Simulation summary

band alignment in G0W0 (on r2SCAN's bands) predicts that monoclinic AlNbO4(0 0 1) surface has an ionisation energy by G0W0 at the most stable face of 8.84 eV and an electron affinity by G0W0 at the most stable face of 2.91 eV. DFT (r2SCAN) predicts that CuCd2GaSe4 [I-42m] has a bulk modulus of 59 GPa. DFT (r2SCAN) predicts that W2Al(1 0 0) surface [P42/mnm] has a work function of 4.66 eV. HISS predicts that TlSmS2 [R-3m] (remark: 4f levels left out) has a computed band gap by HISS of 2.55 eV and a computed excess of the least direct gap over the band gap by HISS of 0.87 eV. r2SCAN+rVV10 gives β-ZrNI a shear modulus of 26 GPa and a Young's modulus of 68 GPa. DFT (r2SCAN) predicts that cubic AgIn5S8(3 1 0) surface (remark: perhaps lowered by a distortion) has a surface energy of 0.49 J/m². DFT (r2SCAN) gives LaSiTe3 [R-3] a volume of 37.9 Å³ per atom. DFT (r2SCAN) gives LiCo2Ga [I4/mmm] a volume of 11.7 Å³ per atom. When Bi2O3 (P21/c) is measured, the band gap is 2.8 eV (α, monoclinic). hybrid DFT (HSE06) gives alpha-Bi2O3 a computed band gap of 3.26 eV. r2SCAN+rVV10 gives RbC3O3 [C2/m] a depth of the self-trapped hole's level of 0.97 eV and a hole self-trapping energy of 0.393 eV. r2SCAN+rVV10 predicts that TiTa6W5(1 0 1) surface [Immm] has a surface energy of 3.48 J/m². DFT (r2SCAN) gives LaSbTe(0 0 1) surface [P4/nmm] (remark: on (001), N next to La, H to Te) a barrier to splitting adsorbed NH3 in r2SCAN of 2.43 eV, a barrier to splitting gaseous NH3 in r2SCAN of 1.55 eV, an energy of NH3's fragments side by side in r2SCAN of 1.44 eV and a transition-state energy for splitting NH3 in r2SCAN of 1.546 eV. DFT (r2SCAN) predicts that selenium dissolved at low concentration in rock-salt TaC has a heat of solution of Se on C's site of 3.27 eV, a heat of solution of Se on C's site at saturation of 4.33 eV and a change of volume by one atom of Se on C's site of 14.2 Å³. In the lab, ZnSe (P63mc) shows a volume of 22.39 Å³/atom (diffraction). r2SCANh predicts that wurtzite ZnSe has a volume of 22.8 Å³ per atom. r2SCAN+rVV10 gives SnSiSe2(0 1 1) surface [Pmc21] a surface energy of 0.43 J/m². DFT (r2SCAN) gives SrZn2As2(11-20) surface [P-3m1] an adsorption energy of whole H2 in r2SCAN of -0.10 eV.